Computed values

compound & symmetry & system & method & remark & result & lab value \\
\hline
Cu₂ZnSiSe₄ & Pmn2₁ & T/K = 300 & DFT-r2SCAN & - & 50% thermal conductivity accumulation frequency 32 cm^-1; 90% thermal conductivity accumulation frequency 61 cm^-1 & - \\
Bi₂Ti₄O₁₁ & C2/c & - & DFT-r2SCAN & - & static relative permittivity 56.1 & static permittivity 47 (ceramic, microwave) \\
LaMg₂VN₄ & Pmn2₁ & - & DFT-r2SCAN & - & cell volume per atom 14.0 A^3/atom & - \\
UO₂Cl₂ & Pnma & - & DFT-r2SCAN & - & cell volume per atom 21.6 A^3/atom & volume 20.99 Å³/atom (diffraction) \\
α-NaFeO2-type KBiSe₂ & - & hole carriers & r²SCAN + spin-orbit coupling & The undoped crystal's own electrons and holes change the coefficient by 10 μV/K or more up to 10¹⁹ per cm³ at 900 K, and the second set's often at heavier doping and lower temperature too. Those values, of which some even have their sign reversed, hang on the gap, and on giving electrons and holes the same relaxation time. r2SCAN usually makes a gap too narrow. HSE06 gives these bands a gap of 1.17 eV & (S²σ/τ)_max at T = 300 K 50 ×10¹⁰ W/(m K² s); (S²σ/τ)_max at T = 600 K 75 ×10¹⁰ W/(m K² s); (S²σ/τ)_max at T = 900 K 81 ×10¹⁰ W/(m K² s) & - \\
Pr₂ThS₅ & Pnma & - & DFT-r2SCAN & - & specific heat at constant volume at 298 K 0.275 J/g·K & - \\
ordered Sr₀.₅Ca₁.₅Si & Pmc2₁ & - & DFT-r2SCAN & - & 11 component of the elastic stiffness tensor in Voigt notation 73.7 GPa; 12 component of the elastic stiffness tensor in Voigt notation 31.4 GPa; 13 component of the elastic stiffness tensor in Voigt notation 20.3 GPa; 22 component of the elastic stiffness tensor in Voigt notation 68.1 GPa; 23 component of the elastic stiffness tensor in Voigt notation 21.0 GPa; 33 component of the elastic stiffness tensor in Voigt notation 61.1 GPa & - \\
CaCuScTe₂Se & Cmcm & - & DFT-r2SCAN & - & frequency of the highest polar LO mode 254 cm^-1 & - \\